When Zr2AuAg in Pmma is calculated with DFT (PBEsol), the V/N is 19.3 A^3/atom.
We ran hybrid DFT (HSE06) on Mg2ScTaO6 in R3 and found that its theoretical Eg^dir is 6.241 eV and its harmonic average of the effective mass of holes over crystal directions is 2.053 m_e.
When Pt6AgAuZn4 in I4/mmm is calculated with PET-OMat-S (machine-learned potential), the G_VRH is 50.76 GPa, the modulus of elasticity (Hill average) is 138.4 GPa, the C11 is 225.7 GPa, the C12 is 132.9 GPa, the C13 is 153.4 GPa and the C33 is 192.6 GPa.
When Rb5AgO2Te in P4/mmm is calculated with hybrid DFT (HSE06), the formation enthalpy is -0.99 eV/atom.
We ran PET-MAD-S 1.6 (machine-learned potential) on Fr3CuAg2Bi2 in P-1 (P-1 order with 33% unlike pairs) and found that its K0 is 18 GPa.
When Ba2FePbO6 in Fm-3m is calculated with DFT (PBEsol) (remark: not the ground state), the K0 is 135 GPa.
We ran hybrid DFT (HSE06) on La2Sc3GaN6 in Pm and found that its V/N is 13.3 A^3/atom.
When PtNi7B4 in Cmm2 is calculated with DFT (PBEsol), the K0 is 280 GPa.
When NbV2O6 in P4_2/mnm (in the NbMo2O6 lattice) is calculated with hybrid DFT (HSE06), the magnetic moment per atom is 0.33 Bohr magnetons per atom.
When Ge6Si3C in R3m (under biaxial strain of +2.4% in the (0001) plane) is calculated with AM05, the theoretical Eg is 0.00 eV.
When Mg2SiO4 in P-3m1 is calculated with hybrid DFT (HSE06), the theoretical Eg^dir is 6.673 eV and the median photon energy of the optical transitions is 14.55 eV. In experiments on Mg2SiO4 (Pnma), the optical gap is 8.4 eV (optical absorption and reflectivity).
When Co3RuNi4Si4 in P-1 is calculated with DFT (r2SCAN), the largest Si–ligand distance in the first coordination shell is 2.842 Å.
We ran DFT (r2SCAN) on Cu5Zn4Pb in P4/mmm and found that its V/N is 14.1 A^3/atom.
When selenium disulfide (SeS2) in Pa-3 is calculated with HSE06+D3(BJ) (remark: doubtful: it includes the strain energy of another functional's geometry), the energy relative to the R-3m phase is 229.7 meV atom⁻¹.
When Fr2AgCl6 in Fm-3m (under an applied pressure of 4.5 GPa) is calculated with DFT (r2SCAN), the density of states N(E) averaged over approximately EF ± 0.2 eV is 0.346 states/eV per atom.
We ran rev-vdW-DF2 on RbAsBr4 in C2 and found that its theoretical Eg^dir is 2.457 eV.
We ran BEEF-vdW on ZnSb2Te in R3m and found that its formation enthalpy is -0.17 eV/atom.
We ran MS2 on InB4N5 in Imm2 and found that its photon energy at which the absorption coefficient reaches 10 μm⁻¹ is 4.287 eV, its reflectance (589 nm) is 16.60 %, its index of refraction n for 589 nm light is 2.375, its imaginary refractive index (589 nm) is 0.000, its index of refraction n for 193 nm light is 2.534 and its imaginary refractive index (193 nm) is 0.394.
When B6P5As in Cm (+2.25% shear, axes [001] and [010]) is calculated with PBEsol+D3(BJ), the theoretical Eg is 0.99 eV.
When L10 MnNi in P4/mmm is calculated with DFT (PBEsol) (remark: doubtful: it relaxed to a cell whose proportions differ from the given one's by over 8%), the theoretical Eg is 0.00 eV. Experimentally, MnNi (L1_0, P4/mmm) has a band gap of 0 eV (a metal, no gap).
When NbV4Rh in F-43m is calculated with r²SCAN+rVV10, the theoretical Eg is 0.00 eV.
When CFN in P4/nmm is calculated with HSE06+D3, the effective mass of electrons is 0.72 m_e.
When COSe in R3m (at 2 GPa) is calculated with HSE06+D3, the V/N is 20.3 A^3/atom.
When BaPdGa in P2_1/c (in the CaPdGa lattice) is calculated with DFT (PBEsol), the density of states N(E) averaged over approximately EF ± 0.4 eV is 0.530 states/eV per atom.